Simulation summary

When NbSe2 (P-6m2) is measured, the volume is 21.56 Å³/atom (diffraction). With rev-vdW-DF2, we obtain for 4H-NbSe2 (P-6m2, hexagonal) a volume per atom of 21.6 Å^3/atom.

In the lab, O2Si (P3221) shows a volume of 13.03 Å³/atom (diffraction). With rigid-ion Morse (force field), we obtain for α-quartz O2Si (P3221, trigonal) a volume per atom of 12.7 Å^3/atom.

Calculations on ordered Sc0.5Al0.5N (P-4m2, tetragonal) with MS2 yield a volume per atom of 12.4 Å^3/atom.

With PBEsol, we obtain for AsCuSiZr (P4/nmm, tetragonal) a volume per atom of 15.7 Å^3/atom.

Measurements on LiAg2In (Fm-3m) find a volume of 17.72 Å³/atom (diffraction). Calculations on Heusler LiAg2In (Fm-3m) with PBE yield a volume per atom of 18.3 Å^3/atom.

Experimentally, LuVO4 (I41/amd) has a volume of 12.80 Å³/atom (298 K, diffraction). Calculations on zircon-type LuVO4 (I41/amd) with SevenNet-0 (machine-learned potential) yield a volume per atom of 13.1 Å^3/atom.

With GFN1-xTB (tight binding), we obtain for C3Ge (P-4m2, tetragonal) a volume per atom of 8.6 Å^3/atom.

Calculations on Cl6Cs2Ir (Fm-3m, cubic) with PBEsol yield a volume per atom of 28.9 Å^3/atom.

Calculations on F6TiTl2 (P-3m1, trigonal) with PBE yield a volume per atom of 17.6 Å^3/atom.

With MACE-MPA-0 (machine-learned potential), we obtain for ordered Hf0.25Zr0.75O2 (P1, triclinic) a volume per atom of 12.2 Å^3/atom.

With r2SCAN, we obtain for HfLa4O14Zr3 (R-3m, rhombohedral) a volume per atom of 14.3 Å^3/atom.

Calculations on Cs4F12Pb3Sn (Im-3m, cubic) with SevenNet-0 (machine-learned potential) yield a volume per atom of 23.2 Å^3/atom.

With GFN1-xTB (tight binding), we obtain for CSi7 (P-43m, cubic) a volume per atom of 18.9 Å^3/atom.

Calculations on CdMgTe4Zn2 (Pmm2, orthorhombic) with r2SCAN yield a volume per atom of 31.4 Å^3/atom.

Calculations on ordered Ta0.5Nb0.5O2 (Pmmm, orthorhombic) with CHGNet 0.3.0 (machine-learned potential) yield a volume per atom of 12.2 Å^3/atom.

Calculations on Al5GaN6 (P31m, trigonal) with PBE yield a volume per atom of 10.8 Å^3/atom.